Computed values

According to r2SCAN, Cu substituting for Cd in Ag2CdSiS4 in Pmn21 (1 in 4) (remark: doubtful: the moment doesn't fit the electron count, so bands are partly filled on this k-mesh) has a calculated widest band gap in the vicinity of the Fermi level of 1.562 eV and a calculated E_LUMO − E_HOMO of 0.000 eV. Experimentally, undoped Ag2CdSiS4 (Pmn21) has a band gap of 2.56 eV (powder, diffuse reflectance).

At the r²SCAN+SOC level, RbKMg2Bi2 in P4mm, #99 shows a calculated widest band gap in the vicinity of the Fermi level of 0.329 eV and a calculated E_LUMO − E_HOMO of 0.329 eV.

At the r²SCAN+D3(BJ)-ATM level, a Cl dopant on a S site in Ga2S2Te in I4_1md, #109 (1/12 substitution) shows a calculated widest band gap in the vicinity of the Fermi level of 1.373 eV and a calculated E_LUMO − E_HOMO of 0.000 eV.

At the MVS level, a Cu dopant on a Ti site in titanium(IV) oxide-II (Cu doping level: 25%) shows a calculated widest band gap in the vicinity of the Fermi level of 1.425 eV and a calculated E_LUMO − E_HOMO of 0.000 eV. In the lab, TiO2 (Pbcn) shows a band gap of 3.18 eV (powder, nanostructure, valence-loss EELS and UV-VIS diffuse reflectance).

At the HSE06+D3(BJ) level, a Se dopant on a S site in BSF in Amm2, #38 (1/8 substitution) shows a calculated widest band gap in the vicinity of the Fermi level of 3.517 eV and a calculated E_LUMO − E_HOMO of 3.517 eV.

According to evGW@r²SCAN, a Se dopant on a Te site (site 3 of 6) in CdHg3Zn2Te6 in Pm, #6 (1/12 substitution) has a calculated widest band gap in the vicinity of the Fermi level of 0.550 eV and a calculated E_LUMO − E_HOMO of 0.550 eV.

At the r²SCAN+rVV10 level, Hg substituting for In in Li2AgInCl6 in R3 (1 in 4) shows a calculated widest band gap in the vicinity of the Fermi level of 2.300 eV and a calculated E_LUMO − E_HOMO of 0.000 eV.

At the PBE0 level, Ba3TiFe2O9 in P-3m1 (remark: doubtful) shows a calculated widest band gap in the vicinity of the Fermi level of 0.753 eV and a calculated E_LUMO − E_HOMO of 0.753 eV.

At the BEEF-vdW level, a Ge dopant on a Ni site in trirutile nickel tantalate (1/4 substitution) (remark: doubtful) shows a calculated widest band gap in the vicinity of the Fermi level of 0.419 eV.

At the HSE06 level, Ba4N2HI in R-3m, #166 shows a calculated widest band gap in the vicinity of the Fermi level of 2.004 eV and a calculated E_LUMO − E_HOMO of 2.004 eV.

At the PBEsol level, a neutral Ar interstitial defect in Cs2SrCdAs2 in P-4m2, #115 (supercell of 48 atoms) shows a calculated widest band gap in the vicinity of the Fermi level of 0.723 eV and a calculated E_LUMO − E_HOMO of 0.723 eV.

At the HSE03 level, an I dopant on a S site in Al4TeSe2S in P3m1, #156 (1/4 substitution) (remark: doubtful: the cell, or its vacuum, may be too small for this result) shows a calculated widest band gap in the vicinity of the Fermi level of 0.219 eV.